First-principles data

TaSiC2 (P3m1)
functional: GGA-PBEsol
average DOS within approximately ±0.4 eV of the Fermi level: 0.357 states/eV per atom

LaFe4P12 (Im-3), -2.4% axial strain in the [111] direction
functional: RPBE
average DOS within approximately ±0.4 eV of the Fermi level: 0.301 states/eV per atom

Ag3Cu9Sn4 (Pm), +4.5% uniaxial strain along [001]
functional: PBE+D3(BJ)
average DOS within approximately ±0.4 eV of the Fermi level: 0.275 states/eV per atom

tetragonal Sr3Ru2O7
functional: r2SCAN+rVV10
average DOS within approximately ±0.4 eV of the Fermi level: 0.260 states/eV per atom
DOS spin polarization near EF: -79.17 %
max. atomic spin moment ms: 1.454 Bohr magnetons

Nb5P6 (P63/mcm)
functional: optB88-vdW
average DOS within approximately ±0.4 eV of the Fermi level: 0.458 states/eV per atom

Nb6CN2 (P-31c)
functional: DFT-LDA
average DOS within approximately ±0.4 eV of the Fermi level: 0.369 states/eV per atom

W2CuNiAl8 (P4/mmm)
functional: r²SCAN
average DOS within approximately ±0.4 eV of the Fermi level: 0.175 states/eV per atom

HfZr2Ti3N6 (C2/m), -1.5% biaxial strain in the (001) plane
functional: BLYP
average DOS within approximately ±0.4 eV of the Fermi level: 0.429 states/eV per atom

fct PtFe
functional: GGA-PBE
average DOS within approximately ±0.4 eV of the Fermi level: 1.108 states/eV per atom
max. atomic spin moment ms: 3.003 Bohr magnetons
experiment: ordered moment = 2.8 μB (for Fe, by neutron diffraction, on a bulk sample)

Co2SSe (C222), on the lattice of Fe2SSe
functional: GGA-PBEsol
average DOS within approximately ±0.4 eV of the Fermi level: 1.163 states/eV per atom
max. atomic spin moment ms: 1.486 Bohr magnetons

VNb2TaO8 (Cmm2)
functional: SCAN
average DOS within approximately ±0.4 eV of the Fermi level: 0.285 states/eV per atom
DOS spin polarization near EF: 68.21 %
max. atomic spin moment ms: 2.315 Bohr magnetons

TaW4GeSi9 (I4mm)
functional: DFT-LDA
average DOS within approximately ±0.4 eV of the Fermi level: 0.203 states/eV per atom

CdTe (I4/mmm)
functional: GGA-PBE
remark: doubtful
average DOS within approximately ±0.4 eV of the Fermi level: 0.375 states/eV per atom

TlTi5S8 (C2/m), ε_biax = -1.2% in the (001) plane
functional: GGA-PBEsol
average DOS within approximately ±0.4 eV of the Fermi level: 0.551 states/eV per atom
total energy per atom referenced to zero strain: 2.521 meV atom⁻¹
mean biaxial stress (tension positive): -1.823 GPa

ordered SnS0.25Se1.75 (P3m1)
functional: GGA-PBEsol
average DOS within approximately ±0.4 eV of the Fermi level: 0.393 states/eV per atom

InB7P5As3 (Cm)
functional: vdW-DF-C09
average DOS within approximately ±0.4 eV of the Fermi level: 0.053 states/eV per atom

W3ReS4Se4 (P-6m2)
functional: PBE+D3(BJ)
average DOS within approximately ±0.4 eV of the Fermi level: 0.233 states/eV per atom
DOS spin polarization near EF: 19.20 %
max. atomic spin moment ms: 0.408 Bohr magnetons

NbMo3Se4Te4 (P3m1)
functional: r2SCAN+rVV10
remark: doubtful
average DOS within approximately ±0.4 eV of the Fermi level: 0.276 states/eV per atom

Zr3Pb3C4Ge2 (P3m1)
functional: rev-vdW-DF2
average DOS within approximately ±0.4 eV of the Fermi level: 0.422 states/eV per atom

CoPtPdMn (Pmmm)
functional: GGA-PBE
average DOS within approximately ±0.4 eV of the Fermi level: 1.037 states/eV per atom
max. atomic spin moment ms: 3.538 Bohr magnetons

MnPt3Ni2 (P2/m)
functional: GGA-PBEsol
average DOS within approximately ±0.4 eV of the Fermi level: 1.324 states/eV per atom
DOS spin polarization near EF: 20.58 %
max. atomic spin moment ms: 3.322 Bohr magnetons

ordered Si3.5Ge1.5C2 (R3m), at 1.5 gigapascals
functional: GFN1-xTB (tight binding)
average DOS within approximately ±0.4 eV of the Fermi level: 0.259 states/eV per atom

SnZr2MoS8 (P3m1)
functional: DFT-LDA
average DOS within approximately ±0.4 eV of the Fermi level: 0.257 states/eV per atom

Ti4Ta3VC8 (C2/m), +2.4% axial strain in the [001] direction
functional: r2SCAN+rVV10
remark: doubtful: the average over energy may be far from the value at the Fermi level itself, and can even change the other way
average DOS within approximately ±0.4 eV of the Fermi level: 0.336 states/eV per atom

TiF3 (Pm-3m)
functional: GGA-PBE
average DOS within approximately ±0.4 eV of the Fermi level: 0.544 states/eV per atom
DOS spin polarization near EF: 96.42 %
max. atomic spin moment ms: 0.918 Bohr magnetons

ordered Ta0.5Nb0.5O2 (Pmmm), at 9 gigapascals
functional: GGA-PBEsol
average DOS within approximately ±0.4 eV of the Fermi level: 0.411 states/eV per atom

NbW3Se8 (P-6m2)
functional: DFT-LDA
average DOS within approximately ±0.4 eV of the Fermi level: 0.222 states/eV per atom

W2MoReS8 (P-6m2), +3% shear strain between [1-100] and [0001]
functional: PBE+D3(BJ)
average DOS within approximately ±0.4 eV of the Fermi level: 0.256 states/eV per atom
DOS spin polarization near EF: 13.17 %
max. atomic spin moment ms: 0.237 Bohr magnetons
total energy per atom referenced to zero strain: 1.074 meV atom⁻¹
tangential stress: 0.643 GPa

ZrTiN2 (Cmmm)
functional: r²SCAN
average DOS within approximately ±0.4 eV of the Fermi level: 0.383 states/eV per atom

Ti2MoCN2 (P-3m1), +2.4% axial strain in the [1-100] direction
functional: r²SCAN
average DOS within approximately ±0.4 eV of the Fermi level: 0.396 states/eV per atom
total energy per atom referenced to zero strain: 7.119 meV atom⁻¹
tension-positive uniaxial stress: 9.804 GPa

Zn3Al2Ge3N8 (Cmm2)
functional: PBE+D3
remark: doubtful
average DOS within approximately ±0.4 eV of the Fermi level: 0.025 states/eV per atom

NbCr3C4 (C2/m), no spin
functional: PW91
average DOS within approximately ±0.4 eV of the Fermi level: 0.892 states/eV per atom